DFT results

| Formula | Space group | Case | experimental value | Method | Remark | Atomic volume [Å³ per atom] |
|---|---|---|---|---|---|---|
| NNbO | I41md, tetragonal | - | NNbO (P21/c): volume = 10.65 Å³/atom (diffraction) | PET-OMat-S (machine-learned potential) | - | 13.7 |
| CuCr2Se4 | Fd-3m | - | volume = 19.72 Å³/atom (293 K, diffraction) | SevenNet-l3i5 (machine-learned potential) | - | 20.1 |
| GeNiPdSi | Pmc21, orthorhombic | - | - | PBE | - | 14.4 |
| Pb2TiSnO6 | I4mm | - | - | PBE | - | 14.9 |
| Hf3NbN4 | R-3m | -3% biaxial strain in the (0001) plane | - | PET-OMAD-S (machine-learned potential) | - | 10.8 |
| bismuth antimonide | R3m, rhombohedral | - | - | r²SCAN | - | 34.2 |
| MgMnTe2 | P-4m2, tetragonal | - | - | revPBE | not the ground state | 34.5 |
| ordered In0.25Ga0.75S | P3m1, trigonal | - | - | SevenNet-l3i5+D3(BJ) (machine-learned potential) | - | 22.7 |